DFT results

HSE06+D3(BJ) gives MgSiN₂ (P3m1) a computed smallest direct gap of 2.865 eV. Experiment gives MgSiN2 (Pna21) a smallest direct gap of 6.35 eV (film, optical transmittance).

r²SCAN predicts that Pu2C3-type Y₂C₃ (+0.75% (001) biaxial strain) has a crystallographic density D_x of 5.013 g/cm3, a mean nearest-neighbor separation of 1.798 Å, a min. C–1NN distance of 1.330 Å, a d_max from C to its first coordination shell of 1.334 Å and a perpendicular strain ε_⊥ along the (001) normal of -0.351 %. Experiment gives Y2C3 (Pu2C3 type, I-43d) a density of 5.09 g/cm³ (X-ray density; prepared at 70 kbar, 1300 C, X-ray diffraction).

r²SCAN gives Sn₆SiC₅ (Cm) a min. Sn–1NN distance of 2.142 Å and a d_max from Sn to its first coordination shell of 3.643 Å.

r²SCAN predicts that full-Heusler MnNi₂Ge (remark: without LO-TO splitting) has a top zone-centre optical mode of 252 cm⁻¹.

revTPSS predicts that ordered In₀.₅Ga₀.₅Se₀.₂₅Te₀.₇₅ (Pmm2) has a D(E) averaged from about 0.2 eV below to about 0.2 eV above E_F of 0.400 states/eV per atom.

r²SCAN gives V3Te2Se (P-6m2) a D(E) averaged from about 0.2 eV below to about 0.2 eV above E_F of 0.720 states/eV per atom, a spin polarization around the Fermi energy of 47.11 % and a largest on-site spin moment of 2.497 Bohr magnetons.

LDA predicts that ordered ScIn₀.₅Ga₀.₅O₃ (R32) (R32 configuration, 100% heteroatomic pairs) (remark: doubtful: it includes the strain energy of another functional's geometry) has an energy relative to the R3 ordering of 23.19 meV atom⁻¹.

PBE predicts that LiAlW₂O₈ (P2) (-2.25% (100) biaxial strain) has a d_max from O to its first coordination shell of 2.064 Å and a perpendicular strain ε_⊥ along the (100) normal of 1.668 %.

PBEsol predicts that Cs₂HfS₃ (P2₁/m) (uniaxially strained by -0.75% along [001]) (remark: doubtful) has a harmonic average of the effective mass of holes over crystal directions of 0.805 m_e.

PBEsol+D3 predicts that ordered Mg₀.₅Zn₀.₅O (P3m1) (-1.5% (112̄0) biaxial strain) has a computed smallest direct gap of 1.831 eV. In the lab, Mg0.5Zn0.5O (alloy, P63mc) shows a band gap of 4.5 eV (film).

PW91 predicts that Ag₂AuSn (Fm3̄m) has a D(E) averaged from about 0.2 eV below to about 0.2 eV above E_F of 0.300 states/eV per atom and an average Fermi velocity of 10.72 10⁵ m/s.

PBE gives C49 TiSi₂ (uniaxially strained by +1% along [010]) a D(E) averaged from about 0.2 eV below to about 0.2 eV above E_F of 0.271 states/eV per atom, an energy difference ΔE with respect to the unstrained lattice of 0.632 meV atom⁻¹ and an applied uniaxial stress (σ > 0 for tension) of 1.677 GPa.

PBE gives TaZn₂ (Fd3̄m) an electronic DOS g(E_F) of 0.389 states/eV per atom, a G_VRH of 94.52 GPa, a modulus of elasticity (Hill average) of 235.4 GPa, an elastic stiffness c11 of 284.7 GPa, an elastic stiffness c12 of 88.42 GPa and an elastic stiffness c44 of 92.18 GPa.

PBEsol predicts that ordered Sn₀.₂₅Si₀.₇₅O₂ (C2/m) (pressurized to 9 GPa) has an electron effective mass of 0.40 m_e.

HSE06 predicts that ordered Ba₀.₅Sr₀.₅TiO₃ (Amm2) (+3% biaxial strain in (001), no Poisson relaxation) has a computed E_gap of 3.58 eV. Experiment gives Ba0.5Sr0.5TiO3 (alloy, Pm-3m) an optical gap of 3.05 eV (film, spin-coated at 5500 rpm on Si(100), annealed 850 C, reflectance Tauc plot).

PBEsol predicts that AlInGa₄As₆ (Cm) (+2.4% (001) biaxial strain) has a computed E_gap of 0.16 eV.

SCAN predicts that fcc Ir has a D(E) averaged from about 0.2 eV below to about 0.2 eV above E_F of 0.765 states/eV per atom and an average Fermi velocity of 8.839 10⁵ m/s.

PET-OMat-S (machine-learned potential) gives ordered Sn₁.₅Ge₁.₅N₄ (R3) a G_VRH of 56.56 GPa, a modulus of elasticity (Hill average) of 147.1 GPa, an elastic stiffness c11 of 203.8 GPa, an elastic stiffness c12 of 73.43 GPa, an elastic stiffness c13 of 73.09 GPa and an elastic stiffness c33 of 262.9 GPa.

HSE06@PBE predicts that InB2AlP4 (Amm2) (+2% uniaxial strain along [001], other dimensions held) has a computed E_gap of 0.98 eV.

LDA gives a free-standing 2D crystal of ScSbSeSTe (ε_biax = +1% in plane) (remark: doubtful) an ionization energy of 6.35 eV.

PBEsol predicts that LiCrS2 (C2/m) (-1.6% biaxial strain in the (001) plane) has a d_max from S to its first coordination shell of 2.547 Å and a perpendicular strain ε_⊥ along the (001) normal of 1.011 %.

PBEsol predicts that a free-standing 2D crystal of WSSe (remark: doubtful) has an electron affinity (EA) of 3.29 eV.

HSE06 predicts that MgZnAsCl (P3m1) (pressurized to 1.5 GPa) has a computed E_gap of 0.42 eV.

PBEsol gives ZrGeO4 (P21/c) a ΔH_f of -2.52 eV/atom.

PBEsol predicts that GeSiO4 (P21) (+1.6% uniaxial strain along [001]) has a computed E_gap of 4.14 eV.

LDA predicts that Nb₂O₅ (Pbam) (remark: doubtful: it includes the strain energy of another functional's geometry) has a ΔH_f of -2.92 eV/atom. In experiments on Nb2O5 (phase not stated), the formation enthalpy is -1900.8 kJ/mol (298 K).

HSE06@PBE predicts that h-BN (P63/mmc) (+0.5% biaxial strain in the (0001) plane) has a computed E_gap of 4.73 eV. Experimentally, unstrained BN (hexagonal, P63/mmc) has a band gap of 6.4 eV (approximate).

PBE predicts that ScGaO3 (Pnma) (+1.5% uniaxial strain along [001]) has a d_max from Ga to its first coordination shell of 2.056 Å and an avg. transverse strain ε_T of -0.491 %.

MACE-MPA-0 (machine-learned potential) gives Ge2C (P3m1) a ΔH_f of 0.47 eV/atom.

MACE-MPA-0 (machine-learned potential) gives Zr₁₀AlPb₆Sn (P3̄1m) (uniaxially strained by +2.25% along [112̄0]) an energy difference ΔE with respect to the unstrained lattice of 5.552 meV atom⁻¹ and an applied uniaxial stress (σ > 0 for tension) of 3.346 GPa.

PET-OMat-S (machine-learned potential) gives TaMoCo₄ (F4̄3m) a bulk modulus B_0 of 214 GPa.

SevenNet-0+D3(BJ) (machine-learned potential) gives Ca₂NF (P3̄m1) an elastic stiffness c44 of 6.73 GPa.